{"formula": "wurtzite InN", "sg": "P63mc", "xc": "rSCAN", "calculated energy band gap [eV]": 0.00, "experiment": "band gap 0.69 eV (wurtzite, 298 K)"}
{"formula": "LiI", "sg": "#186", "case": "under biaxial strain of -1.5% in the (0001) plane", "xc": "GW (G₀W₀@PBE)", "calculated energy band gap [eV]": 6.40, "experiment": "LiI (P63mc): optical gap 6.12 eV (film, exciton spectrum)"}
{"formula": "PbTi2SnO6", "sg": "P4/mmm", "case": "at 1.5 GPa", "xc": "DFT-PBE", "calculated energy band gap [eV]": 1.28}
{"formula": "Sc3AlN4", "sg": "#11", "xc": "mBJ", "calculated energy band gap [eV]": 1.25}
{"formula": "RbNaPtI6", "sg": "F-43m", "xc": "HSE06@PBE", "calculated energy band gap [eV]": 0.87}
{"formula": "NaGaSeTe", "case": "2D sheet, fixed InGaSeTe cell", "xc": "DFT-PBEsol", "calculated energy band gap [eV]": 0.00}
{"formula": "Ba2ZrTiO6", "sg": "#123", "case": "+1.5% [001]/[110] shear strain", "xc": "DFT-PBE", "calculated energy band gap [eV]": 2.15, "experiment": "unstrained Ba2ZrTiO6 (alloy, Pm-3m): band gap 3.3 eV (diffuse reflectance)"}
{"formula": "WMoSe2Te2", "sg": "#156", "case": "under biaxial strain of +2.25% in the (0001) plane", "xc": "HSE06@PBE", "remark": "doubtful: the step to a band edge, which was taken from another method's bands, may not hold here", "calculated energy band gap [eV]": 0.68}
{"formula": "NaTiNBr", "sg": "#160", "case": "under biaxial strain of -1.5% in the (0001) plane", "xc": "SCAN", "calculated energy band gap [eV]": 0.00}
{"formula": "α-quartz SiO2", "sg": "#152", "case": "under biaxial strain of -3% in the (0001) plane", "xc": "GW (G₀W₀@PBE)", "calculated energy band gap [eV]": 8.99, "experiment": "unstrained SiO2 (quartz, P3121): band gap 9.0 eV (approximate)"}
{"formula": "Y2CoAgBi2", "sg": "#160", "case": "ε_biax = +2% in the (0001) plane, all other strains zero", "xc": "DFT-PBEsol", "remark": "doubtful: the gap is so narrow that the bands may be crossed or inverted", "calculated energy band gap [eV]": 0.09}
{"formula": "In7P6As", "sg": "#44", "xc": "DFT (LDA)", "calculated energy band gap [eV]": 0.00}